When Sr2InNbO6 (P21/c) is measured, the volume is 13.35 Å³/atom (diffraction). Within DFT (PBEsol), Sr<sub>2</sub>InNbO<sub>6</sub> [Fm-3m, no. 225] is found to have a volume per atom of 13.5 Å^3/atom.
Measurements on unstrained TlInTe2 (I4/mcm) find a band gap of 0.86 eV (indirect). Within DFT (r2SCAN), thallium indium ditelluride [I-4m2, no. 119] (cell parameters taken from CsInTe<sub>2</sub>) is found to have a theoretical bandgap of 0.67 eV.
SrPb2Bi [P4/mmm] (+1.6% biaxial strain in the (110) plane, other dimensions held) was studied in DFT (PBEsol) (remark: without LO-TO splitting), where its top zone-centre optical mode equals 123 cm-1.
CoNi<sub>2</sub>AgAl<sub>4</sub> [P4/mmm, no. 123] was studied in SevenNet-0 (machine-learned potential), where its Hill-averaged shear modulus G<sub>H</sub> equals 38.67 GPa, its Young's modulus (Voigt–Reuss–Hill average) equals 106.4 GPa, its single-crystal elastic constant C11 equals 218.0 GPa, its single-crystal elastic constant C12 equals 99.02 GPa, its single-crystal elastic constant C13 equals 127.6 GPa and its single-crystal elastic constant C33 equals 150.7 GPa.
Sr<sub>4</sub>Cl<sub>3</sub>FAt<sub>4</sub> [I-42m, no. 121] was studied in rVV10 (remark: without LO-TO splitting), where its top zone-centre optical mode equals 230 cm-1.
D022 VNi<sub>3</sub> was studied in r2SCAN+rVV10, where its ΔE<sub>f</sub> equals -0.23 eV per atom.
TaRuAs [F-43m] was studied in PET-MAD-S 1.6+D3(BJ) (machine-learned potential), where its volume per atom equals 17.2 Å^3/atom.
Within hybrid DFT (HSE06), BeMn3Se4 [R3m] (on the lattice of BeZn3Se4) is found to have a theoretical bandgap of 1.21 eV.
Within mBEEF, Rb<sub>2</sub>TlSbO<sub>4</sub> [Imm2, no. 44] (remark: doubtful) is found to have a hole eff. mass (directional harmonic avg.) of 1.425 m₀.
Zn<sub>4</sub>O<sub>3</sub>S [I-42m, no. 121] was studied in DFT (r2SCAN), where its theoretical bandgap equals 1.33 eV.
Within hybrid DFT (HSE06), Mg<sub>2</sub>CdZnTe<sub>4</sub> [Pmm2, no. 25] is found to have a volume per atom of 32.8 Å^3/atom.
Experimentally, MoSe2 (2H, P63/mmc) has a highest zone-centre phonon of 353 cm⁻¹ (few layers, film, 2 layers, 300 K, confocal Raman). molybdenum diselenide [P-6m2, no. 187] was studied in rVV10 (remark: without LO-TO splitting), where its top zone-centre optical mode equals 328 cm-1.